AM05 run on tetragonal Ba2CrVSO5 (I4mm, #107), on the lattice of Ba2CrNbSO5 finished: largest local magnetic moment (spin contribution) = 2.757 μB
LDA+U run on Ba2MnTeO6 (Fm-3m) (remark: not the ground state) finished: largest local magnetic moment (spin contribution) = 4.465 μB [expt.: ordered moment = 4.34 μB (for Mn, 2.1 K, neutron powder diffraction)]
HSE run on tetragonal MnGa2O4 (manganese gallate) (I-4, #82) (remark: doubtful: two programs disagree under PBEsol) finished: largest local magnetic moment (spin contribution) = 4.319 μB [expt.: MnGa2O4 (cubic, Fd-3m): ordered moment = 3.6 μB (for Mn, 4.2 K)]
optPBE-vdW run on CrTe2 (Cmcm) finished: largest local magnetic moment (spin contribution) = 2.239 μB
PBEsol+SOC run on CrBiO4 (C2/c) finished: largest local magnetic moment (spin contribution) = 0.870 μB, maximum absolute local orbital moment = 0.016 μB
LDA run on triclinic InFeF6 (P-1, #2) finished: largest local magnetic moment (spin contribution) = 3.877 μB
r2SCAN0 run on Mg3CoMn6O16 (P3m1) (remark: not the ground state) finished: largest local magnetic moment (spin contribution) = 2.770 μB
r²SCAN run on monoclinic MgMn3SeTe3 (C2, #5), on the lattice of MgMn3STe3 finished: largest local magnetic moment (spin contribution) = 4.421 μB
r2SCANh run on AgMnInTe3 (P1), -3% biaxial strain in the (100) plane finished: largest local magnetic moment (spin contribution) = 4.408 μB
GGA-PBEsol run on ilmenite nickel(II) titanate, +4.5% uniaxial strain along [1-100], other dimensions held (remark: not the ground state) finished: largest local magnetic moment (spin contribution) = 1.522 μB, E_strain = 19.76 meV/atom, σ (uniaxial, tension positive) = 13.86 GPa [expt.: unstrained NiTiO3 (R-3): ordered moment = 2.3 μB (for Ni, neutron diffraction)]
DD-PBE0 run on trigonal LiOsF6 (P312, #149) finished: largest local magnetic moment (spin contribution) = 2.430 μB
r2SCAN+rVV10 run on triclinic MnIn2S2Se2 (P1, #1) finished: largest local magnetic moment (spin contribution) = 4.339 μB
HISS run on triclinic LiSrCuCl5F (P1, #1) finished: largest local magnetic moment (spin contribution) = 0.948 μB, enthalpy of mixing ΔH_mix from the P312 end members LiSrCuF6 and LiSrCuCl6 = 0.591 meV/atom
r²SCAN run on cubic Mn2CoAl (F-43m, #216), +3% biaxial strain in the (110) plane, other dimensions held (remark: doubtful: the run may have ended in a false, metastable or unconverged electronic or spin state) finished: largest local magnetic moment (spin contribution) = 3.713 μB
r²SCAN run on rhombohedral CoWF6 (R-3, #148), on the lattice of MnWF6 (remark: doubtful: it relaxed to a cell whose proportions differ from the given one's by over 8%) finished: largest local magnetic moment (spin contribution) = 2.653 μB
r²SCAN run on BeHgMnSe3 (Imm2), on the lattice of BeHgCdSe3 finished: largest local magnetic moment (spin contribution) = 4.479 μB
HSE run on triclinic CaReBr5Cl (P1, #1), on the lattice of CaMnBr5Cl finished: largest local magnetic moment (spin contribution) = 2.142 μB
HSE run on tetragonal BaNdN (P4/nmm, #129) finished: largest local magnetic moment (spin contribution) = 3.007 μB
HSE run on MnInGaTe4 (I-4), on the lattice of MgInGaTe4 finished: largest local magnetic moment (spin contribution) = 4.505 μB
r²SCAN run on tetragonal K2MnCl4Br2 (I4/mmm, #139), +2.4% biaxial strain in the (001) plane, other dimensions held finished: largest local magnetic moment (spin contribution) = 3.078 μB, E_strain = 3.195 meV/atom, mean in-plane stress (negative in compression) = 0.734 GPa
HSE run on TmSc2O4I (P4/mmm) finished: largest local magnetic moment (spin contribution) = 1.974 μB
DD-RSH-CAM run on CaMnC2O6 (R-3) finished: largest local magnetic moment (spin contribution) = 4.588 μB
HSE run on monoclinic RbFeSe2 (C2/c, #15) finished: largest local magnetic moment (spin contribution) = 3.736 μB [expt.: ordered moment = 2.66 μB (powder, for Fe, neutron diffraction)]
GGA-PBEsol run on VPd2Al (Fm-3m) (remark: not the ground state) finished: largest local magnetic moment (spin contribution) = 1.516 μB